First-principles data

Formula & Space group & System & expt. & Functional & Remark & Result \\
\hline
TiHf$_2$B$_6$ & P6/mmm & - & - & PBEsol & - & density of states within about 0.2 eV of the Fermi level 0.119 states/eV per atom; shear modulus (Hill average) 256.5 GPa; Young's modulus (Hill average) 579.3 GPa; elastic constant C11 633.8 GPa; elastic constant C12 65.83 GPa; elastic constant C13 123.6 GPa \\
CuAgGa$_2$O$_4$ & P2/m & - & - & PET-OMAD-S (machine-learned potential) & - & shear modulus (Hill average) 48.42 GPa; Young's modulus (Hill average) 131.5 GPa; highest zone-centre vibration of the computed cell 664.2 cm⁻¹; energy of mixing from CuGaO2 and AgGaO2 in the R-3m structure 14.46 meV/atom; Poisson's ratio (Hill average) 0.358; longitudinal speed of sound in a polycrystal 5.671 km/s \\
Na$_2$Se$_5$ & C2/m & - & - & PBEsol & - & bulk modulus 29 GPa \\
Be2Cd2ZnTe5 & R3m & - & - & PBEsol & - & electron effective mass 0.12 electron masses \\
In$_2$B$_3$N$_5$ & I$\bar{4}$m2 & - & - & r2SCAN & - & formation energy -0.24 eV per atom \\
TaNbWMo & I4/mmm & - & - & LDA & - & density of states within about 0.2 eV of the Fermi level 0.632 states/eV per atom \\
4H-Ge & P63/mmc & -0.8% uniaxial strain along [11-20] & unstrained Ge (diamond, Fd-3m): highest zone-centre phonon = 300.7 cm⁻¹ (single crystal, 298 K, Raman scattering) & r2SCAN & without LO-TO splitting & highest zone-center phonon 299 cm⁻¹ \\
BaIrSiO6 & P312 & +2% uniaxial strain along [11-20] & - & optB86b-vdW & - & computed band gap 0.00 eV \\
Nb3Au & Pm-3n & -0.5% biaxial strain in the (110) plane & - & r²SCAN+SOC & - & density of states within about 0.2 eV of the Fermi level 1.380 states/eV per atom; energy relative to the unstrained cell 0.679 meV/atom; mean in-plane stress, positive in tension -1.377 GPa \\
K2SrCdCl6 & Fm-3m & - & - & r2SCAN & - & computed smallest direct gap 4.917 eV \\
Sr2BN2Br & R-3m & - & - & revTPSS & - & volume 21.9 Å³ per atom \\
Rb$_2$SnF$_2$Cl$_4$ & C2/m & - & - & PBEsol & - & formation energy -1.95 eV per atom \\
AlGa3P3Sb & P3m1 & - & - & PET-MAD-S 1.6 (machine-learned potential) & - & volume 22.3 Å³ per atom \\
MnIrCoGe & F$\bar{4}$3m & at 9 GPa & - & r2SCAN & - & magnetic moment 1.25 μB per atom \\
SrYAgSe$_3$ & Cmcm & - & - & r2SCAN & - & hole mass (harmonic mean over directions) 0.478 m_e \\
chalcopyrite copper indium telluride & - & +1.8% shear strain between [110] and [001] & unstrained CuInTe2 (I-42d): band gap = 0.93 eV (polycrystal, 295 K, diffuse reflectance) & revTPSS & - & computed smallest direct gap 0.177 eV \\